compound	space group	case	expt.	method	result
Mg5ZnS4Te2	No. 156	-	-	DFT-HSE06	electron band mass 0.26 mₑ
Ti8MoWIr6	I4/mmm	-	-	DFT-PBEsol	theoretical VBM–CBM gap 0.00 eV
Ba2Pd4AuP3	P-4m2	-	-	SevenNet-l3i5 (machine-learned potential)	minimum optical phonon frequency ω_min at the Γ point (imaginary modes negative) -69.16 1/cm
La8Pt2Se2TeS3	C2/m	-2.25% biaxial strain in the (100) plane	-	PET-OMAD-S (machine-learned potential)	energy difference ΔE with respect to the unstrained lattice 15.48 meV/atom; average of the two in-plane principal stresses (tension taken as positive) -4.465 GPa
C18Br6	No. 43	at a pressure of 3 GPa	-	evGW@r2SCAN	theoretical lowest direct band-gap energy E_dir 2.618 eV
Fe2ZnSi	No. 123	[001] axis strained uniaxially by +3%	-	PET-OMat-S (machine-learned potential)	energy difference ΔE with respect to the unstrained lattice 2.485 meV/atom; σ (uniaxial, tension positive) 2.256 GPa
Na3WO4	No. 121	-	-	DFT-PBEsol	ΔH_f -1.86 eV atom⁻¹
TaMoN	No. 129	-	volume = 12.34 Å³/atom (diffraction)	PET-OMat-S (machine-learned potential)	average volume per atom 12.5 Å³/atom